Simulation summary

PBE run on rock-salt yttrium arsenide finished: V/N = 25 A^3/atom; vs measured: volume = 24.21 Å³/atom (diffraction)
PBE+D3(BJ) run on MoW3S6Se2 (space group Cm, monoclinic) (remark: doubtful) finished: electron band mass = 0.52 m_0
LDA run on SnCdO2 (space group P4/nmm) finished: enthalpy of formation = -1.3 eV per atom
PBEsol run on MgAgAs-type TiPtGe, under biaxial strain of -0.5% in the (111) plane finished: lattice parameter a = 5.908 Å, mass density = 10.17 g cm⁻³, mean nearest-neighbor separation = 2.556 Å, shortest Pt–neighbor distance in the first coordination shell = 2.555 Å, distance from platinum to the furthest atom in its first coordination sphere = 2.567 Å, out-of-plane strain ε⊥ for the (111) orientation = 0.398 %; vs measured: unstrained TiPtGe (F-43m): a = 5.935 Å (powder, diffraction)
r²SCAN+D3(BJ) run on RbMg2AsSe (space group I-4m2), on the lattice of RbCd2AsSe (remark: doubtful) finished: directionally averaged hole effective mass (harmonic mean) = 1.093 m_0
PW91 run on Cd5ZnSSe5 (space group Pm, monoclinic) finished: calculated band-gap energy = 0.5 eV
LDA run on YSc2InN4 (space group I-4m2, tetragonal), -2% strain applied along the [001] axis finished: strain energy per atom = 5.026 meV atom⁻¹, σ (uniaxial, tension positive) = -6.893 GPa
PBEsol run on Ba3Mg2Bi3 (space group P-4m2, tetragonal) (remark: doubtful: the average over energy may be far from the value at the Fermi level itself, and can even change the other way) finished: near-Fermi-level density of states (DOS, window half-width ≈ 0.2 eV) = 0.398 states/eV per atom
rigid-ion Morse (force field) run on m-zirconia, under biaxial strain of -3% in the (001) plane finished: strain energy per atom = 33.35 meV atom⁻¹, average in-plane stress (tensile positive) = -14.61 GPa
r2SCAN run on ZrWSi2 (space group Pmmm, orthorhombic), under 6 GPa pressure finished: V/N = 15 A^3/atom
r2SCAN run on TiOs (space group Pm-3m, cubic), using the HfOs cell parameters (remark: without LO-TO splitting) finished: highest-frequency Γ mode without LO–TO splitting = 144 cm⁻¹
PBE run on LiAgTaNbO6 (space group R3, rhombohedral), using the NaLiTaNbO6 cell parameters (remark: doubtful) finished: directionally averaged hole effective mass (harmonic mean) = 2.012 m_0
PBE+U run on Ca7NiIr2O12 (space group R32, rhombohedral) finished: V/N = 13 A^3/atom
MACE-MPA-0 (machine-learned potential) run on ordered TiSi0.625Ge0.375 (space group Pm, monoclinic), +3% [010] uniaxial strain, lateral dimensions fixed finished: strain energy per atom = 7.639 meV atom⁻¹, σ (uniaxial, tension positive) = 5.178 GPa
HSE06@PBE run on BaSrZr2O6 (space group P4/mmm), -1.6% biaxial strain in the (110) plane finished: calculated band-gap energy = 5.0 eV
PBE run on CdSiAs2 (space group R3m) (remark: doubtful: it includes the strain energy of another functional's geometry) finished: enthalpy of formation = 0.1 eV per atom; vs measured: CdSiAs2 (I-42d): formation enthalpy = -74.5 kJ/mol